Simulation summary

monoclinic C29H23OP (Cc), at a pressure of 0.5 GPa by PET-OMAD-S+D3(BJ) (machine-learned potential) (remark: without LO-TO splitting) -> highest zone-center phonon 3122 cm⁻¹
tetragonal CdPt2Cr (P4/mmm), +1.2% uniaxial deformation along [110] by HSE06 -> theoretical band gap 0.00 eV
rhombohedral InCu2AgAu (R3m) by OFR2 -> density of states within about 0.2 eV of the Fermi level 0.323 states/eV per atom
trigonal AlGaInAs3 (P3m1) by PBEsol -> formation energy -0.29 eV per atom
Pt2AuTe6 (P-31m) by PET-OMat-S (machine-learned potential) -> shear modulus (Hill average) 27.51 GPa, Young's modulus (Hill average) 70.37 GPa, elastic constant C11 114.8 GPa, elastic constant C12 40.16 GPa, elastic constant C13 36.40 GPa, elastic constant C33 55.21 GPa
monoclinic ZrHfMg2Sb4 (P2/m) by HSE06 (remark: doubtful: it includes the strain energy of another functional's geometry) -> formation energy -0.49 eV per atom
orthorhombic Sn4S3Te (Cmmm), at a pressure of 2 GPa by r2SCAN+rVV10 -> theoretical band gap 0.00 eV
tetragonal Pt3Nb5 (P-4m2) by r2SCAN -> density of states within about 0.2 eV of the Fermi level 1.164 states/eV per atom
tetragonal Al4CoGd2Si2 (I4/mmm) by PBEsol -> magnetic moment 1.58 μB per atom
monoclinic AuV (P2_1/m) by r2SCAN -> shortest distance from Au to another atom 2.751 Å
tetragonal Al5CuRh4 (P4/mmm), ε_biax = -2.4% in the (001) plane by PBEsol (remark: doubtful) -> density of states within about 0.2 eV of the Fermi level 0.259 states/eV per atom
Mg3Hg4Se2Te5 (R3m), +0.8% uniaxial strain along [0001] by PBEsol -> theoretical band gap 0.00 eV
Heusler Co2MnGe, ε_biax = -1.5% in the (001) plane by r2SCAN -> mean in-plane stress, positive in tension -4.316 GPa
tetragonal Al2Co (I4/mmm) by MACE-MPA-0 (machine-learned potential) -> lowest optical phonon at the zone centre (negative if imaginary) 212.1 cm⁻¹
orthorhombic La2AsSe (Fmmm) by r2SCAN -> formation energy -2.11 eV per atom
tetragonal Pb2ZnBa (I4/mmm) by MACE-MPA-0 (machine-learned potential) -> shear modulus (Hill average) 12.16 GPa, Young's modulus (Hill average) 31.93 GPa, elastic constant C11 40.74 GPa, elastic constant C12 18.44 GPa, elastic constant C13 24.61 GPa, elastic constant C33 39.60 GPa
tetragonal GaCo2CuTe4 (I-42m) by vdW-DF-cx (remark: not the ground state; doubtful) -> formation energy 0.21 eV per atom
monoclinic HfO2, ε_biax = -0.75% in the (001) plane by GW (G0W0@PBE) -> theoretical smallest direct gap 5.756 eV; vs lab value: unstrained HfO2 (monoclinic, P21/c): smallest direct gap = 5.61 eV (powder, 300 K, diffuse reflectance)
cubic PbCoIrMn (F-43m) by r2SCAN -> density of states within about 0.2 eV of the Fermi level 0.356 states/eV per atom, mean Fermi velocity 6.004 10⁵ m/s, spin polarisation near the Fermi level 27.23 %, shear modulus (Hill average) 51.68 GPa, Young's modulus (Hill average) 139.8 GPa, elastic constant C11 193.9 GPa
Au8Zn2Al (C2/m), -1% biaxial strain in the (100) plane by HISS -> theoretical band gap 0.00 eV
Ti4InO3 (P63/mmc) by HSE06 -> theoretical band gap 0.00 eV
orthorhombic Co2USi2 (Fmmm) by HSE06 -> theoretical band gap 0.00 eV
tetragonal Fe4UC4 (I4/m) by HSE06 -> density of states within about 0.2 eV of the Fermi level 0.361 states/eV per atom, spin polarisation near the Fermi level -11.41 %, largest spin moment on one atom 1.633 μB
trigonal BiBaPO6 (P312) by PBEsol -> bulk modulus 100 GPa